{"formula": "Y3Cu9Al2", "sg": "Immm", "xc": "r²SCAN", "cell volume per atom [Å3/atom]": 15.9}
{"formula": "cubic LaH2", "xc": "r²SCAN", "cell volume per atom [Å3/atom]": 15.2, "observed": "volume = 15.00 Å³/atom (diffraction)"}
{"formula": "ordered Ge0.875Si0.125Te", "sg": "Fm-3m", "xc": "r2SCAN+rVV10", "cell volume per atom [Å3/atom]": 25.9}
{"formula": "Na8As2Te", "sg": "Immm", "xc": "r²SCAN", "cell volume per atom [Å3/atom]": 24.7}
{"formula": "Na2B2Se7", "sg": "C2/c", "xc": "r²SCAN", "cell volume per atom [Å3/atom]": 24.0, "observed": "volume = 23.54 Å³/atom (diffraction)"}
{"formula": "PrUN2", "sg": "R-3m", "xc": "r²SCAN", "cell volume per atom [Å3/atom]": 16.0}
{"formula": "Ca2AsI", "sg": "R-3m", "xc": "r²SCAN", "cell volume per atom [Å3/atom]": 31.0, "observed": "volume = 31.10 Å³/atom (diffraction)"}
{"formula": "Mg2GaSbO6", "sg": "R3", "xc": "r²SCAN", "cell volume per atom [Å3/atom]": 10.5}
{"formula": "GdCoGa2", "sg": "Cmmm", "xc": "r²SCAN", "cell volume per atom [Å3/atom]": 18.2}
{"formula": "ZrCuGa", "sg": "P63/mmc", "xc": "r²SCAN", "cell volume per atom [Å3/atom]": 16.5}
{"formula": "CoPtF6", "sg": "R-3", "xc": "r2SCAN+U", "cell volume per atom [Å3/atom]": 12.3, "observed": "volume = 12.46 Å³/atom (diffraction)"}
{"formula": "Na2ZnSn3", "sg": "Pmc21", "xc": "r²SCAN", "cell volume per atom [Å3/atom]": 24.8}
{"formula": "Cs2V5O13", "sg": "I4mm", "xc": "r2SCAN+U", "cell volume per atom [Å3/atom]": 17.9}
{"formula": "ZrS", "sg": "P4/nmm", "xc": "r²SCAN", "cell volume per atom [Å3/atom]": 18.0, "observed": "volume = 19.88 Å³/atom (diffraction)"}
{"formula": "Rb2Na(CO3)F", "sg": "C2", "xc": "r²SCAN", "cell volume per atom [Å3/atom]": 16.5}
{"formula": "PtCu2", "sg": "P-3m1", "xc": "r²SCAN", "cell volume per atom [Å3/atom]": 13.0}